Simulation summary

orthorhombic ZnSiN2 in Pna21
functional: PBE+D3(BJ)
calculated smallest direct gap: 3.647 eV

1T-SnSSe, 2D slab, 4-layer-thick film
functional: PBE+D3
average electron effective mass: 0.36 m_0

ZrGa2-type TiAl2, (100) face, 3.9 Å thick film
functional: r2SCAN
remark: doubtful: it includes the strain energy of another functional's geometry
E_surf: 1.87 J m-2

6H-BaTiO3, In(Ti) center (site 2 of 2), substituted fraction x = 1/6
functional: HSE06
calculated largest gap near EF: 3.026 eV
calculated E_LUMO − E_HOMO: 0.000 eV
net spin magnetic moment per cell: 1 μB
highest spin magnetic moment among all atomic sites: 0.132 μB
experimental value: undoped BaTiO3 (tetragonal, P4mm): band gap = 3.3 eV

hexagonal TiWN2 in P-6m2
functional: PBEsol
length of lattice vector a: 2.845 Å
c-axis length: 5.571 Å

ε-Ti2N, (100) face, 12.4 Å thick film
functional: PBE
mean nearest-neighbour distance: 2.058 Å
height difference between the highest and lowest nuclei in the film: 11.38 Å
shortest interatomic contact: 1.978 Å

tetragonal PtAl2 in I4/mmm, ε_biaxial = +1%, strain plane (001)
functional: PBEsol
electronic density of states near the Fermi level (within about 0.4 eV): 0.405 states/eV per atom

monoclinic HfPtSSe3 in Pm, 2D slab, 1-layer
functional: HSEsol
calculated smallest direct gap: 1.539 eV

monoclinic Li3Al2GaO6 in C2/m
functional: GW (G₀W₀@PBE)
calculated energy gap: 7.83 eV

Be3HgS2Se2 in R3m, (11-20) surface, 3.6 Å film
functional: PBE
conduction band minimum below the vacuum level: 3.33 eV

ferroelectric LiNbO3
functional: PET-OMat-S (machine-learned potential)
volume per atom: 11.1 Å3/atom
experimental value: volume = 10.62 Å³/atom (293 K, diffraction)

monoclinic In2Ga4AsSb5 in Pm, V(Sb)^{×} center (site 2 of 5), calculated in a cell of 24 atoms
functional: LDA
electronic density of states near the Fermi level (within about 0.4 eV): 0.176 states/eV per atom

Bi2Sb4Se2Te7 in Cm, sheet, 1 layer
functional: PBE+D3(BJ)
mean nearest-neighbour distance: 2.972 Å
z_max − z_min of the atomic positions: 7.501 Å
length of lattice vector a: 4.222 Å
lattice constant b: 21.94 Å

Y2MgSe4 spinel
functional: PET-OMAD-S (machine-learned potential)
longitudinal sound velocity vl (polycrystalline): 4.169 km/s
polycrystalline shear wave velocity: 2.043 km/s
θD from elastic constants: 226.5 K

orthorhombic PtPdAuIn in Pmm2
functional: PET-MAD-S 1.6 (machine-learned potential)
volume per atom: 16.9 Å3/atom

monoclinic ScYO3 in C2/m
functional: MACE-MPA-0+D3(BJ) (machine-learned potential)
E_form: -3.70 eV atom⁻¹

Li12Cl9I2Br in C2/m
functional: LAK
remark: doubtful: it includes the strain energy of another functional's geometry
E_form: -1.95 eV atom⁻¹

HfSiO4 in Pmn21, (100) surface, 6.0 Å film
functional: r2SCAN
remark: doubtful: it includes the strain energy of another functional's geometry
E_surf: 0.59 J m-2

hexagonal HfTaN2 in P-6m2, (11-20) face, 6.1 Å thick film
functional: vdW-DF2
calculated energy gap: 0.00 eV

monoclinic IrPt2PdSi4 in Pm, V(Si)^{×} center (site 1 of 4), calculated in a cell of 32 atoms
functional: PBE
mean radial displacement of the defect's first coordination shell (positive outward): 0.007 Å
greatest distance moved by any host atom: 0.112 Å

trigonal S in P3_121
functional: PBE+D3(BJ)
remark: doubtful
volume per atom: 23.3 Å3/atom
experimental value: S (Fddd): volume = 25.32 Å³/atom (diffraction)

half-Heusler ScPdSb in F-43m
functional: PBEsol
remark: doubtful: the gap is so narrow that the bands may be inverted
average electron effective mass: 0.81 m_0

V2AlC MAX phase in P63/mmc
functional: r2SCAN
volume per atom: 11.8 Å3/atom

cubic LaRh3B in Pm-3m, P(B) center, substituted fraction x = 1/8
functional: r2SCAN
substitution energy: -0.77 eV